## Al3CuAg2 (Cmmm)
HSE06 results
density of states within about 0.2 eV of the Fermi level: 0.295 states/eV per atom

## LaPO4 (I41/a)
rev-vdW-DF2 results
volume: 12.3 Å³/atom
expt.: LaPO4 (P21/c): volume 12.66 Å³/atom (diffraction)

## CdRbClBr2 (P21/m), -0.75% (001) biaxial strain
PBEsol results
theoretical smallest direct gap: 3.082 eV

## ScInCu2O4 (P2/m)
r2SCAN results
remark: without LO-TO splitting
highest zone-center phonon: 683 cm-1

## Be2CaPAs (I4mm)
PET-OMAD-S (machine-learned potential) results
formation energy: -0.65 eV/atom

## YHSe2 (P21/m)
vdW-DF2 results
volume: 26.4 Å³/atom

## TiNb2AlC2 (P63/mmc)
PBEsol results
bulk modulus: 202 GPa

## FrLiHgTeSe (C2221)
vdW-DF-cx results
remark: doubtful: it includes the strain energy of another functional's geometry
energy of mixing from FrLiHgSe2 and FrLiHgTe2 in the I-4m2 structure: 9.195 meV/atom

## KNaCa2Cl2Br4 (Amm2)
r²SCAN+D3(BJ) results
formation energy: -2.42 eV/atom

## Sc3SiO (P4/mbm)
MACE-MPA-0 (machine-learned potential) results
elastic constant C44: 57.14 GPa
highest zone-centre vibration of the computed cell: 421.8 cm⁻¹
Poisson's ratio (Hill average): 0.281
longitudinal speed of sound in a polycrystal: 6.964 km/s
transverse speed of sound in a polycrystal: 3.845 km/s
elastic Debye temperature: 503.3 K

## Y2In2S (R-3m)
PBEsol results
lowest optical phonon at the zone centre (negative if imaginary): 45.15 cm⁻¹

## Au2CaTe2 (P-3m1)
rev-vdW-DF2 results
bulk modulus: 38 GPa

## TiZr2S3Se3 (P3m1)
rVV10 results
formation energy: -1.41 eV/atom

## Mo3Se3S2Te (P1)
MVS results
theoretical smallest direct gap: 0.602 eV

## Pt2RhSc (P4/mmm)
MS-B86bl results
volume: 15.3 Å³/atom

## GaAl2N3 (Imm2), at 10 GPa
r2SCAN results
lattice constant a: 3.076 Å
lattice constant b: 9.224 Å
lattice constant c: 4.343 Å
density: 4.467 g/cm³
mean distance to the nearest neighbour: 1.869 Å
shortest distance from N to its first shell of neighbours: 1.858 Å